Simulation summary

Within mBEEF, tetragonal ordered Al0.5Ga0.5Pt (I4/mmm, no. 139) is found to have a mean atomic volume of 14 Å^3/atom.

Within PET-OMat-S (machine-learned potential), monoclinic Ga2AlNAs2 (Cm, no. 8) is found to have a mean atomic volume of 19 Å^3/atom.

rhombohedral SrSi2 (strontium disilicide) (R-3m, no. 166) was studied in OFR2, where its mean atomic volume equals 24 Å^3/atom. In experiments on SrSi2 (P4132), the volume is 23.26 Å³/atom (diffraction).

V5Al (Cmmm) was studied in r2SCAN+SOC, where its mean atomic volume equals 14 Å^3/atom.